First-principles data

We ran r²SCAN+rVV10 on the (0 1 0) monoclinic GeSi2 surface (P21/m) (hydrogen-terminated film, 7.8 Å thick) and found that its E_surf with the bulk solid and H2 molecules as reference states is 0.301 J/m^2.

When rhombohedral BaCu4P2 (R-3m) is calculated with PET-MAD-S 1.6 (machine-learned potential) (remark: without LO-TO splitting), the top zone-centre optical mode is 272 cm⁻¹.

When monoclinic Cs2Rb4Au6SbAs3 (Pm) is calculated with HSE06, the absorption edge at α = 10 μm⁻¹ is 2.306 eV, the reflectivity at 589 nm is 33.41 %, the refractive index at 589 nm is 3.720, the imaginary refractive index (589 nm) is 0.259, the refractive index at 193 nm is 1.263 and the imaginary refractive index (193 nm) is 1.299.

We ran vdW-DF2 on the (10-10) rhombohedral ScHfP2 surface (R-3m) (10.6 Å slab) and found that its D(E) averaged from about 0.2 eV below to about 0.2 eV above EF is 0.535 states/eV per atom.

When the (1 0 0) orthorhombic InMnF3 surface (Ama2) (8.1 Å slab) is calculated with PBEsol+DMFT (remark: not the ground state), the calculated band gap is 3.33 eV.

We ran SG4 on rhombohedral Ag4Cu3Al (R3m) (remark: doubtful: it includes the strain energy of another functional's geometry) and found that its formation energy per atom is 0.05 eV atom⁻¹.

When substitutional oxygen on the chlorine site (6-fold site) in monoclinic Tl5Cl3Br2 (C2/m) (16.7% O doping) is calculated with r2SCAN, the calculated largest energy gap near the Fermi level is 1.803 eV and the calculated occupied-unoccupied gap is 0.543 eV.

We ran PBEsol on hexagonal Ta3TiCu3 (P-6m2) and found that its D(E) averaged from about 0.4 eV below to about 0.4 eV above EF is 0.915 states/eV per atom, its arithmetic mean of the Voigt and Reuss shear moduli is 84.82 GPa, its Hill-averaged Young's modulus is 221.2 GPa, its highest Γ-point phonon frequency of the simulation cell is 303.9 cm⁻¹, its mixing energy relative to Ta4Cu3 and Ti4Cu3 in the P6/mmm structure is 8.133 meV per atom and its Voigt-Reuss-Hill Poisson ratio ν_VRH is 0.304.

When monoclinic CuHgInTe3 (Cm) is calculated with PET-OMat-S (machine-learned potential) (remark: without LO-TO splitting), the top zone-centre optical mode is 164 cm⁻¹.

When cubic Ru9Zn7Sb8 (Fm-3m) is calculated with r2SCAN, the formation energy per atom is -0.22 eV atom⁻¹.

In the lab, undoped YVO4 (I41/amd) shows a band gap of 3.5 eV. When Ta substituting for V in YVO4 (I41/amd) (1 in 6) is calculated with HSE06, the calculated largest energy gap near the Fermi level is 4.579 eV and the calculated occupied-unoccupied gap is 4.579 eV.

When a neutral B interstitial in TiIr2Ga (I4/mmm) (32-atom cell) is calculated with HSE06, the D(E) averaged from about 0.4 eV below to about 0.4 eV above EF is 0.195 states/eV per atom.

We ran LDA on a (100) film of V5Mo2 (about 9 Å thick ({332} on the underlying cubic axes)) and found that its E_vac − EF is 4.10 eV.

When the (100) surface of Zr3Nb2N5 (C2/m) (9.2 Å film) is calculated with PBEsol, the surface energy per unit area is 2.80 J/m^2.

When tetragonal Pd7ZnAs2Te2 (I4/mmm) is calculated with r²SCAN+rVV10+SOC, the D(E) averaged from about 0.4 eV below to about 0.4 eV above EF is 0.393 states/eV per atom.

We ran r2SCAN on the (010) surface of Tl4InI5 (Immm) (6.9 Å film) and found that its surface energy per unit area is 0.07 J/m^2.

We ran PBEsol on orthorhombic Ca2GeS4 (Fddd) and found that its formation energy per atom is -1.39 eV atom⁻¹.

As measured, SrNb2O6 (P21/c) has a band gap of 4.18 eV (powder, UV-vis diffuse reflectance absorption edge). When monoclinic SrNb2O6 (C2/m) is calculated with DD-PBE0, the calculated largest energy gap near the Fermi level is 5.871 eV and the calculated occupied-unoccupied gap is 5.871 eV.

We ran PET-MAD-S 1.6 (machine-learned potential) on Au3InAl (P21/m) and found that its B0 is 91 GPa.

When the (1 1 0) orthorhombic V3SiC surface (Cmcm) (11.5 Å slab) is calculated with r2SCAN, the surface energy per unit area is 3.06 J/m^2.

We ran SOGGA on monoclinic Hf2ZrTiSe8 (P2) and found that its D(E) averaged from about 0.4 eV below to about 0.4 eV above EF is 0.217 states/eV per atom.

We ran B3PW91 on substitutional gold on the titanium site in Ruddlesden–Popper Sr3Ti2O7 (I4/mmm) (1 in every 8 substituted) (remark: doubtful) and found that its M_tot per cell is 0.500 μ_B and its largest local magnetic moment (spin contribution) is 0.242 μ_B.

We ran PBEsol on a (101) surface slab of TiBi2 (roughly 9 Å in thickness, outermost Bi sites occupied by Pb) and found that its calculated band gap is 0.00 eV.

When hexagonal Ta2IrAl3 (P63/mmc) is calculated with PET-OMat-S (machine-learned potential), the arithmetic mean of the Voigt and Reuss shear moduli is 92.23 GPa, the Hill-averaged Young's modulus is 235.3 GPa, the elastic tensor component C11 is 281.8 GPa, the elastic tensor component C12 is 96.02 GPa, the elastic tensor component C13 is 131.1 GPa and the elastic tensor component C33 is 298.9 GPa.

When the (0 0 1) tetragonal Ba2MoO4 surface (I4/mmm) (13.5 Å slab) is calculated with LDA, the D(E) averaged from about 0.2 eV below to about 0.2 eV above EF is 0.453 states/eV per atom.

We ran vdW-DF-C09 on substitutional ruthenium on the tungsten site in 2H-WS2 (P63/mmc) (1 in every 8 substituted) (remark: doubtful: the moment doesn't fit the electron count, so bands are partly filled on this k-mesh) and found that its M_tot per cell is 0.859 μ_B and its largest local magnetic moment (spin contribution) is 0.406 μ_B.

We ran r2SCAN on the (001) surface of Nb2B3 (Cmcm) (9.3 Å film) and found that its average distance from each atom to its closest neighbor is 2.020 angstrom, its slab thickness between the outermost nuclei is 7.761 angstrom and its minimum distance between any two atoms is 1.758 angstrom.

We ran PBEsol on the (010) surface of ScAgSnS3 (Cmcm) (6.8 Å film) and found that its VBM depth below vacuum is 5.27 eV.

When Zr substituting for Hf in HfRu3C (Pm-3m) (1 in 8) is calculated with r2SCAN, the ΔE_sub is 0.12 eV.

When a neutral Si-on-Ge antisite (6-fold site) in HfGe3Si2N8 (C2/m) (28-atom cell) is calculated with DD-r²SCANH, the calculated largest energy gap near the Fermi level is 2.450 eV and the calculated occupied-unoccupied gap is 2.450 eV.

We ran HSE03 on the (0 0 1) orthorhombic Hf2TaGe6 surface (C222) (6.9 Å slab) and found that its E_vac − EF is 4.05 eV.

When orthorhombic CaCu2GaGe (Imm2) is calculated with optB88-vdW (remark: doubtful: it includes the strain energy of another functional's geometry), the formation energy per atom is -0.32 eV atom⁻¹.